First-principles data

We ran HSE06@PBE on monoclinic Al₅As₇Ga₂ (#5) (C2-ordered, unlike-pair fraction 43%) and found that its calculated smallest direct gap is 2.249 eV. We ran PW91 on cubic Laves phase Al₂Lu ((001) plane strained biaxially by +0.75%) and found that its density of states within about 0.2 eV of the Fermi level is 0.589 states/eV per atom. When MnFePtNi (Pmmm) (-0.8% biaxial strain in the (001) plane) is calculated with GGA-PBEsol, the lattice constant a is 3.610 Å, the lattice constant b is 3.632 Å, the lattice constant c is 3.709 Å, the density is 12.45 g/cm³, the mean distance to the nearest neighbour is 2.560 Å and the shortest distance from Pt to its first shell of neighbours is 2.560 Å. When tetragonal BaPt₂Te₃ (#92) is calculated with LDA (remark: doubtful), the hole mass (harmonic mean over directions) is 1.937 m_e. When Sn3S5Se (P3m1) is calculated with PET-MAD-S 1.6+D3(BJ) (machine-learned potential), the lowest optical phonon at the zone centre (negative if imaginary) is 23.70 cm⁻¹. When rhombohedral BaO₃Ti (uniaxial strain ε = -3% along [0001]) is calculated with GW (G₀W₀@PBEsol), the calculated smallest direct gap is 3.849 eV. Experiment gives unstrained BaO3Ti (P4mm) a smallest direct gap of 3.05 eV (298 K, optical absorption). When orthorhombic Cr₂HfW₂Zr (#44) (uniaxial strain ε = +1.6% along [010]) is calculated with GGA-PBE, the calculated band gap is 0.00 eV. When cubic GeSn (#216) ((001) plane strained biaxially by +3%) is calculated with GFN1-xTB (tight binding), the energy relative to the unstrained cell is 10.66 meV/atom and the mean in-plane stress, positive in tension is 1.968 GPa. We ran rev-vdW-DF2 on tetragonal GeO₂Sn (#99) and found that its mean electron mass is 0.28 electron masses. When orthorhombic Hf₃Se₈Zr (#65) is calculated with GGA-PBEsol, the volume is 22.4 Å³ per atom. We ran GGA-PBEsol on rhombohedral Bi₂MgNi₂Ti (#160) ((0001) plane strained biaxially by +2%) (remark: doubtful: the gap is so narrow that the bands may be crossed or inverted) and found that its calculated smallest direct gap is 0.389 eV. When hexagonal CoFeSn₂ (#191) ((0001) plane strained biaxially by +2.4%) is calculated with MACE-MPA-0 (machine-learned potential), the energy relative to the unstrained cell is 16.19 meV/atom and the mean in-plane stress, positive in tension is 5.835 GPa. When TiAg3 (Pm-3m) is calculated with EAM (force field), the shear modulus (Hill average) is 30.92 GPa, the Young's modulus (Hill average) is 84.76 GPa, the elastic constant C11 is 129.2 GPa, the elastic constant C12 is 99.42 GPa, the elastic constant C44 is 50.14 GPa and the Poisson's ratio (Hill average) is 0.371. We ran WC on rhombohedral Cd₂S₅Zn₃ (#160) ((112̄0) plane strained biaxially by -1%) and found that its mean electron mass is 0.16 electron masses. We ran AM05 on cubic F₃HgRb (#221) ((001) plane strained biaxially by +3%) and found that its energy relative to the unstrained cell is 9.155 meV/atom and its mean in-plane stress, positive in tension is 2.431 GPa. We ran rigid-ion Morse (force field) on orthorhombic O₈Ti₃Zr (#21) ((010) plane strained biaxially by +1.6%) and found that its energy relative to the unstrained cell is 6.181 meV/atom and its mean in-plane stress, positive in tension is 5.028 GPa. We ran GGA-PBE on Ru2Pt (C2/m) (+4.5% shear strain between [001] and [010]) and found that its calculated band gap is 0.00 eV. When SnSi3O8 (Pmmm) is calculated with CHGNet 0.3.0 (machine-learned potential), the volume is 9.1 Å³ per atom. We ran LDA on cubic AuInLi₂ (#216) (at 5 gigapascals) and found that its density of states within about 0.2 eV of the Fermi level is 0.280 states/eV per atom and its mean Fermi velocity is 11.18 10⁵ m/s. We ran GGA-PBE on trigonal Cu₂Ru₄Ta₃Ti₃ (#164) ((0001) plane strained biaxially by +1.2%) (remark: doubtful: the average over energy may be far from the value at the Fermi level itself, and can even change the other way) and found that its density of states within about 0.4 eV of the Fermi level is 0.642 states/eV per atom. We ran GGA-PBE on hexagonal MgZn (#187) and found that its density of states within about 0.2 eV of the Fermi level is 0.317 states/eV per atom, its mean Fermi velocity is 11.14 10⁵ m/s and its energy relative to the P63/mmc structure is 63.22 meV/atom. When orthorhombic Co₁₀Mo₂Y (#71) is calculated with GGA-PBE, the largest spin moment on one atom is 1.630 μB. We ran rev-vdW-DF2 on orthorhombic Mo₃Se₈W (#44) and found that its calculated smallest direct gap is 1.174 eV. When rhombohedral CrMnO₃ (#148) is calculated with RPBE (remark: doubtful: it includes the strain energy of another functional's geometry), the energy of formation is -1.73 eV per atom. When an isolated sheet of GaTe is calculated with GGA-PBEsol, the calculated smallest direct gap is 1.982 eV. When C15 V₂Zr is calculated with GGA-PBEsol, the volume is 15.9 Å³ per atom. Measurements on it find a volume of 17.23 Å³/atom (diffraction). When rutile SnO2 (P42/mnm) (started as rutile) is calculated with LDA, the volume is 12.2 Å³ per atom. Measurements on it find a volume of 11.92 Å³/atom (diffraction). We ran GGA-PBE on tetragonal AlN₄ScY₂ (#139) and found that its elastic constant C13 is 99.33 GPa, its elastic constant C33 is 342.2 GPa and its elastic constant C44 is 138.5 GPa. When tetragonal Cd₂Te₃Zn (#119) (uniaxial strain ε = -1% along [001]) is calculated with PET-OMAD-S+D3(BJ) (machine-learned potential) (remark: without LO-TO splitting), the top optical phonon is 186 cm⁻¹. We ran GGA-PBEsol on tetragonal Ge₃Si₂Sn (#119) (+1.5% biaxial (001) strain at constant perpendicular cell length) (remark: without LO-TO splitting) and found that its top optical phonon is 371 cm⁻¹. We ran GGA-PBEsol on Na2LiAlH6 (Fm-3m) (-1% uniaxial strain along [110]) and found that its energy relative to the unstrained cell is 0.281 meV/atom and its uniaxial stress, positive in tension is -0.737 GPa. We ran GW (G₀W₀@PBE) on cubic Cl₆Cs₂Te (#225) and found that its calculated smallest direct gap is 4.193 eV.